Computed values

[DFT-PBEsol] ZnTe in F-43m (remark: without LO-TO splitting): top optical phonon = 184 cm-1; vs experiment: highest zone-centre phonon = 176.8 cm⁻¹ (inelastic neutron scattering at room temperature)
[DFT-PBEsol] RuCuAl12 in Amm2, no. 38, at 5 GPa (remark: without LO-TO splitting): top optical phonon = 453 cm-1
[PET-OMat-S (machine-learned potential)] L10 NiFe, at 6 GPa (remark: without LO-TO splitting): top optical phonon = 315 cm-1
[PET-OMat-S (machine-learned potential)] LaSb2FeO6 in R3, no. 146 (remark: doubtful: it relaxed to a cell whose proportions differ from the given one's by over 8%; without LO-TO splitting): top optical phonon = 689 cm-1
[PET-OMat-S (machine-learned potential)] Pb4SnS2Te3 in C2/m (remark: without LO-TO splitting): top optical phonon = 162 cm-1
[PET-MAD-S 1.6 (machine-learned potential)] A15 V3Si in Pm-3n, +1% biaxial strain in the (111) plane, other dimensions held (remark: without LO-TO splitting): top optical phonon = 351 cm-1
[DFT-PBEsol] TlScS2 in P63/mmc, +2% biaxial strain in the (0001) plane, other dimensions held (remark: without LO-TO splitting): top optical phonon = 343 cm-1
[DFT-PBE] hexagonal lanthanum oxysulfide (remark: without LO-TO splitting): top optical phonon = 393 cm-1